Calculated properties

1. Sc₂SiTe in R-3m, rhombohedral, substitutional P on the Si site (PSi), 1 out of 7: DFT-LDA density of electronic states g(E) within roughly 0.4 eV on either side of the Fermi level 0.259 states/eV per atom
2. Pt₃NiAl₄ in P4/mmm, tetragonal, substitutional Ag on the Pt site (AgPt) (14-fold site), 1 out of 12: GAM density of electronic states g(E) within roughly 0.4 eV on either side of the Fermi level 0.366 states/eV per atom
3. Cu3Au-type Mn₃Ge, substitutional Sn on the Mn site (SnMn), 1 out of 24: r²SCAN+rVV10 density of electronic states g(E) within roughly 0.4 eV on either side of the Fermi level 0.751 states/eV per atom, spin polarization P close to the Fermi level -23.66 %, largest local magnetic moment (spin contribution) 3.370 μ_B
4. Ca₂MgCu₄Si₃ in P-4m2, tetragonal, substitutional Bi on the Si site (BiSi) (4-fold site), 1 out of 12: DFT-LDA density of electronic states g(E) within roughly 0.4 eV on either side of the Fermi level 0.399 states/eV per atom
5. VTaNbC3 in P3m1: r2SCAN meta-GGA density of electronic states g(E) within roughly 0.4 eV on either side of the Fermi level 0.403 states/eV per atom
6. Ni3AuO in Pm-3m, Cl substituting for O, 1 in 7: HISS density of electronic states g(E) within roughly 0.4 eV on either side of the Fermi level 0.330 states/eV per atom
7. DyIr₂Si₂ in I4/mmm, tetragonal: TASK density of electronic states g(E) within roughly 0.4 eV on either side of the Fermi level 0.561 states/eV per atom, spin polarization P close to the Fermi level -53.58 %, largest local magnetic moment (spin contribution) 4.692 μ_B [lab value: ordered moment = 10 μB (for Dy, neutron diffraction and Mössbauer study)]
8. Ca₃Ag₂Al₉ in C2/m, monoclinic, neutral Ca self-interstitial (Caᵢ), 28-atom simulation cell: HISS density of electronic states g(E) within roughly 0.4 eV on either side of the Fermi level 0.270 states/eV per atom
9. Sc₆Se₅ in C2/m, monoclinic: MVS density of electronic states g(E) within roughly 0.4 eV on either side of the Fermi level 0.606 states/eV per atom
10. HfGe₂ in P3₂12, trigonal, substitutional Ta on the Hf site (TaHf), 1 out of 9: r2SCAN meta-GGA density of electronic states g(E) within roughly 0.4 eV on either side of the Fermi level 0.317 states/eV per atom
11. KAg₃ClF₅ in Pm, monoclinic: HLE17 density of electronic states g(E) within roughly 0.4 eV on either side of the Fermi level 0.440 states/eV per atom
12. LaScRhSi₂ in I-4m2, tetragonal, neutral missing Rh atom (VRh), 25-atom simulation cell: HSE06 hybrid DFT density of electronic states g(E) within roughly 0.4 eV on either side of the Fermi level 0.320 states/eV per atom
13. ZrRhCuSi₂ in I-4m2, tetragonal, neutral missing Cu atom (VCu), 25-atom simulation cell: r2SCAN meta-GGA density of electronic states g(E) within roughly 0.4 eV on either side of the Fermi level 0.461 states/eV per atom
14. monteponite (CdO), substitutional Na on the Cd site (NaCd), dopant: Na, 12.5%: DFT (PBEsol) density of electronic states g(E) within roughly 0.4 eV on either side of the Fermi level 0.546 states/eV per atom
15. IrCu₂Al₄ in Cmmm, orthorhombic, neutral antisite Cu on the Al sublattice (CuAl) (12-fold site), 28-atom simulation cell: HSE06 hybrid DFT density of electronic states g(E) within roughly 0.4 eV on either side of the Fermi level 0.202 states/eV per atom
16. WMoGeSi₃ in P4/mmm, tetragonal, neutral missing Ge atom (VGe), 48-atom simulation cell: DFT (PBEsol) density of electronic states g(E) within roughly 0.4 eV on either side of the Fermi level 0.276 states/eV per atom
17. Ru₆IrAg in P4/mmm, tetragonal, substitutional Cu on the Ag site (CuAg), 1 out of 4: HSE12 density of electronic states g(E) within roughly 0.4 eV on either side of the Fermi level 0.772 states/eV per atom
18. Cu₃Sn in P6₃/mmc, hexagonal, substitutional W on the Cu site (WCu), 1 out of 18: MS-B86bl density of electronic states g(E) within roughly 0.4 eV on either side of the Fermi level 0.354 states/eV per atom
19. Pd₂BiTe₃ in P-3m1, trigonal, substitutional Se on the Te site (SeTe), 1 out of 18: optB88-vdW density of electronic states g(E) within roughly 0.4 eV on either side of the Fermi level 0.480 states/eV per atom
20. Ba2AgZn4Al3 in P-4m2: SOGGA11 density of electronic states g(E) within roughly 0.4 eV on either side of the Fermi level 0.529 states/eV per atom
21. Sc₂WBiO₈ in Cmmm, orthorhombic, neutral antisite Bi on the Sc sublattice (BiSc), 24-atom simulation cell: r2SCAN meta-GGA density of electronic states g(E) within roughly 0.4 eV on either side of the Fermi level 0.042 states/eV per atom
22. Ti₃Sn in Pm-3m, cubic, substitutional Ce on the Ti site (CeTi), 1 out of 24: HSE12s density of electronic states g(E) within roughly 0.4 eV on either side of the Fermi level 0.921 states/eV per atom
23. Ca₂Rh₃P in R-3m, rhombohedral, neutral missing P atom (VP), 24-atom simulation cell: OFR2 density of electronic states g(E) within roughly 0.4 eV on either side of the Fermi level 0.523 states/eV per atom
24. Mg₂PdAu₄Zn in P4/mmm, tetragonal, neutral antisite Pd on the Au sublattice (PdAu), 32-atom simulation cell: AM05 density of electronic states g(E) within roughly 0.4 eV on either side of the Fermi level 0.306 states/eV per atom
25. ZrCoZnIn in F-43m, cubic: HSE06 hybrid DFT density of electronic states g(E) within roughly 0.4 eV on either side of the Fermi level 0.262 states/eV per atom
26. Co₃NiGe₈ in C2, monoclinic: r2SCAN meta-GGA density of electronic states g(E) within roughly 0.4 eV on either side of the Fermi level 0.304 states/eV per atom
27. TiTa₃W₂N₆ in P3m1, trigonal: r2SCAN meta-GGA density of electronic states g(E) within roughly 0.4 eV on either side of the Fermi level 0.319 states/eV per atom, spin polarization P close to the Fermi level -17.89 %, largest local magnetic moment (spin contribution) 0.351 μ_B
28. TiSe₃ in P2₁/m, monoclinic: rVV10 density of electronic states g(E) within roughly 0.4 eV on either side of the Fermi level 0.227 states/eV per atom
29. Np2Se5 in P42/nmc: v2-sregTM density of electronic states g(E) within roughly 0.4 eV on either side of the Fermi level 0.806 states/eV per atom, spin polarization P close to the Fermi level 82.07 %
30. InGa₃AsSb₃ in Cm, monoclinic: r²SCAN+SOC density of electronic states g(E) within roughly 0.4 eV on either side of the Fermi level 0.380 states/eV per atom
31. Ni₄Al in C2/m, monoclinic, substitutional Pb on the Al site (PbAl), 1 out of 6: HSE06 hybrid DFT density of electronic states g(E) within roughly 0.4 eV on either side of the Fermi level 0.692 states/eV per atom
32. C54 TiSi₂, substitutional Sb on the Ti site (SbTi), 1 out of 12: DFT (PBEsol) density of electronic states g(E) within roughly 0.4 eV on either side of the Fermi level 0.396 states/eV per atom